Calculated properties

Experiment gives Ta3N5 (Cmcm) a volume of 12.73 Å³/atom (diffraction). DFT-PBEsol predicts that Ta3N5 in Cmcm has a volume of 12.7 Å³/atom.

DFT-PBEsol gives the (100) surface of LiGaO₂ in No. 33 (5.4 Å thick film) an E_vac − E_CBM of 2.56 eV.

HSE06@PBE predicts that the (100) surface of alpha-PbO2-type GeO₂ (6.5 Å thick film) has an E_vac − E_CBM of 6.19 eV.

MACE-MPA-0 (machine-learned potential) gives In₃Sb₂As in No. 36 a formation enthalpy of -0.16 eV atom⁻¹.